{"compound": "La₄As₂SSe₂", "space_group": "C2/m", "system": "-2% uniaxial strain along [010]", "method": "CHGNet 0.3.0 (machine-learned potential)", "volume per atom [Å³ per atom]": 29.5}
{"compound": "sodium lithium zinc sulfide (NaLiZnS₂)", "space_group": "I4̄m2", "method": "SCAN+rVV10", "volume per atom [Å³ per atom]": 18.2}
{"compound": "La4Pb3", "space_group": "R-3", "method": "DFT (r2SCAN)", "remark": "doubtful", "volume per atom [Å³ per atom]": 35.7, "experiment": "La4Pb3 (I-43d): volume 33.81 Å³/atom (diffraction)"}
{"compound": "calcium tin oxide (CaSnO₃)", "space_group": "R3̄", "method": "SevenNet-0 (machine-learned potential)", "volume per atom [Å³ per atom]": 13.9, "experiment": "volume 13.29 Å³/atom (diffraction)"}
{"compound": "Y-Pd-In compound Y₃PdIn₅", "space_group": "P6̄2m", "system": "-1.5% uniaxial strain along [1-100]", "method": "PET-MAD-S 1.6 (machine-learned potential)", "volume per atom [Å³ per atom]": 24.0}
{"compound": "Ti2MoNi", "space_group": "P4/mmm", "method": "DFT (PBEsol)", "volume per atom [Å³ per atom]": 14.2}
{"compound": "Ta-Ag compound TaAg", "space_group": "P4/mmm", "method": "DFT (LDA)", "volume per atom [Å³ per atom]": 16.4}
{"compound": "Co-Pd-Ni compound Co₃PdNi₄", "space_group": "Pmm2", "method": "PET-OMat-S (machine-learned potential)", "volume per atom [Å³ per atom]": 11.4}
{"compound": "iridium phosphide (Ir₃P₂)", "space_group": "P4̄m2", "method": "r2SCAN+rVV10", "volume per atom [Å³ per atom]": 14.3}
{"compound": "cesium lithium yttrium iodide (Cs₂LiYI₆)", "space_group": "Fm3̄m", "system": "+1% uniaxial strain along [110]", "method": "DFT (r2SCAN)", "volume per atom [Å³ per atom]": 43.4}
{"compound": "sodium aluminum zirconium oxide (NaAlZr₂O₆)", "space_group": "Pmm2", "method": "DFT (PBEsol)", "volume per atom [Å³ per atom]": 13.3}
{"compound": "Ti-Mo compound TiMo₁₅", "space_group": "Pm3̄m", "method": "PET-OMAD-S (machine-learned potential)", "volume per atom [Å³ per atom]": 15.3}
{"compound": "Ti-Ru-Ni-Al compound Ti₄Ru₂NiAl₉", "space_group": "P4mm", "system": "+2% uniaxial strain along [001]", "method": "hybrid DFT (HSE06)", "volume per atom [Å³ per atom]": 14.8}
{"compound": "NbAg4", "space_group": "R-3m", "method": "hybrid DFT (HSE06)", "volume per atom [Å³ per atom]": 17.6}
{"compound": "MgCdS2", "space_group": "P4/mmm", "system": "at 3 GPa", "method": "DFT (PBEsol)", "volume per atom [Å³ per atom]": 18.1}
{"compound": "α-TeO₂", "space_group": "P4₁2₁2", "system": "+3% biaxial strain in the (001) plane", "method": "DFT (r2SCAN)", "volume per atom [Å³ per atom]": 15.7, "experiment": "unstrained TeO2 (P41212): volume 14.66 Å³/atom (diffraction)"}
{"compound": "palladium nickel boride (PdNi₃B₂)", "space_group": "Fmm2", "system": "-2% uniaxial strain along [100]", "method": "DFT (r2SCAN)", "volume per atom [Å³ per atom]": 9.3}
{"compound": "Pb2Hg2S3Te", "space_group": "Amm2", "method": "SG4", "volume per atom [Å³ per atom]": 29.9}
{"compound": "GeSb2Se2Te2", "space_group": "R-3m", "system": "at 0.5 GPa", "method": "MACE-MPA-0 (machine-learned potential)", "volume per atom [Å³ per atom]": 27.0}
{"compound": "copper silver phosphide (Cu₅AgP)", "space_group": "P4/mmm", "method": "PET-OMat-S (machine-learned potential)", "volume per atom [Å³ per atom]": 13.5}
{"compound": "PbSb₂O₆", "space_group": "Pmma", "method": "MACE-MPA-0 (machine-learned potential)", "volume per atom [Å³ per atom]": 14.3, "experiment": "PbSb2O6 (P-31m): volume 14.49 Å³/atom (diffraction)"}
{"compound": "La2FeNiO6", "space_group": "R-3", "method": "DFT (PBEsol)", "volume per atom [Å³ per atom]": 11.2}
{"compound": "Ti-Co-Ni-Al compound TiCoNiAl", "space_group": "P4₂/mmc", "method": "DFT (PBEsol)", "volume per atom [Å³ per atom]": 12.2}
{"compound": "8H-ZnS", "system": "-1.2% biaxial strain in the (11-20) plane", "method": "Stillinger-Weber (force field)", "volume per atom [Å³ per atom]": 19.6, "experiment": "unstrained ZnS (8-layer polytype, P63mc): volume 19.71 Å³/atom (diffraction)"}